Simulation summary

According to PBEsol, ZnAl2SnN4 [Pm] has a theoretical smallest direct gap of 0.781 eV.
According to WC, delafossite AgScO2 [R-3m, rhombohedral] has a theoretical smallest direct gap of 2.755 eV.
At the r²SCAN0 level, SiO2 [Ama2, orthorhombic] (under 4 GPa pressure) shows a theoretical smallest direct gap of 9.028 eV. Experimentally, SiO2 (P42/mnm) at ambient pressure has an optical gap of 8.75 eV (single crystal, 290 K, optical absorption threshold).
According to TASK, Na2LiAsSe4 [I-4, tetragonal] has a theoretical smallest direct gap of 1.862 eV.
According to PBEsol, AgPS [Pnma, orthorhombic] (under 0.5 GPa pressure) (remark: doubtful: the gap is so narrow that the bands may be crossed or inverted) has a theoretical smallest direct gap of 0.134 eV.
At the r2SCAN level, K8NaLi3Sb4 [Imm2, orthorhombic] shows a theoretical smallest direct gap of 0.965 eV.
According to HSE06, ScHf2NbO8 [I-4m2, tetragonal] (fixed AlHf2NbO8 cell) has a theoretical smallest direct gap of 4.583 eV and a hole mass (harmonic mean over directions) of 2.816 m_e.
According to DSH, NOCl [Pnma, orthorhombic] has a theoretical smallest direct gap of 3.181 eV.
At the LDA level, HfZrTi2O8 [Pm] shows a theoretical smallest direct gap of 3.294 eV.
At the DD-RSH-CAM level, WMoTe4 [Amm2, orthorhombic] shows a theoretical smallest direct gap of 1.433 eV.
According to TASK, MgCd4S4Te [R3m, rhombohedral] has a theoretical smallest direct gap of 1.372 eV.
According to M06-SX, Sr2Ta2O7 [Cmc2_1, orthorhombic] (+3% (001) biaxial strain) has a theoretical smallest direct gap of 4.816 eV. As measured, unstrained Sr2Ta2O7 (Cmcm) has a band gap of 4.6 eV.
According to HSE06, SrCuAs [P6_3/mmc, hexagonal] has a theoretical smallest direct gap of 0.896 eV.
According to HSEsol, Ca2ScBiO6 [Fm-3m] has a theoretical smallest direct gap of 4.312 eV.
According to PBEsol, NaRhS2 [R-3m] has a theoretical smallest direct gap of 0.980 eV.
At the GFN1-xTB (tight binding) level, wurtzite BP (under +2.25% shear between [1-100] and [11-20]) shows a theoretical smallest direct gap of 2.472 eV. Measurements on BP (F-43m) find a smallest direct gap of 4.25 eV (film, photo- and electroreflectance).
At the HSE06 level, Ag3P11 [Cm, monoclinic] ((100) in-plane biaxial strain of +2%, no out-of-plane cell relaxation) shows a theoretical smallest direct gap of 1.922 eV and a median energy of the optical transitions of 4.803 eV.
According to HSE06, MgGa2SnN4 [Pmm2] has a theoretical smallest direct gap of 1.890 eV.
At the rSCAN level, Pb2TeS [P4/mmm] shows a theoretical smallest direct gap of 0.275 eV.
According to r²SCAN0+SOC, C6Br4O6Ru2 [C2/m, monoclinic] (under +3.6% shear between [100] and [010]) has a theoretical smallest direct gap of 4.495 eV.
At the rVV10 level, C6H4S4 [P2_1/c, monoclinic] shows a theoretical smallest direct gap of 1.227 eV.
At the mBEEF level, In4GaP4As [I-4m2] shows a theoretical smallest direct gap of 0.929 eV.
According to PBEsol, chalcopyrite AgGaTe2 has a theoretical smallest direct gap of 0.271 eV. Experiment gives it a band gap of 1.32 eV (chalcopyrite, direct).
According to LAK, Tl2Al3P3S3 [Pmm2] has a theoretical smallest direct gap of 1.192 eV.